DFT results

auric chloride (AuCl3) (P2_1/c)
functional: r²SCAN0
atomic volume: 28 Å3/atom
expt.: volume = 26.81 Å³/atom (diffraction)

BGSe (BaGa4Se7) (Pc)
functional: PBE0
atomic volume: 27 Å3/atom
expt.: volume = 26.01 Å³/atom (93 K, diffraction)

alpha-Cd3P2 (P42/nmc)
functional: SCAN
atomic volume: 24 Å3/atom
expt.: Cd3P2 (Pn-3m): volume = 22.25 Å³/atom (diffraction)

orthorhombic perovskite samarium scandium oxide
functional: r²SCAN
atomic volume: 13 Å3/atom
expt.: volume = 12.70 Å³/atom (diffraction)

mercury indium selenide (HgIn2Se4) (I-4)
functional: r²SCAN+rVV10
atomic volume: 29 Å3/atom
expt.: volume = 28.00 Å³/atom (diffraction)

sursassite Mn2Al3Si3O14H3
functional: r²SCANh
atomic volume: 9 Å3/atom
expt.: volume = 9.33 Å³/atom (diffraction)

Pb2RbBr5 (I4/mcm)
functional: vdW-DF2
atomic volume: 36 Å3/atom
expt.: volume = 32.05 Å³/atom (diffraction)

antifluorite dipotassium monoxide (Fm-3m)
functional: BEEF-vdW
atomic volume: 23 Å3/atom
expt.: volume = 22.22 Å³/atom (diffraction)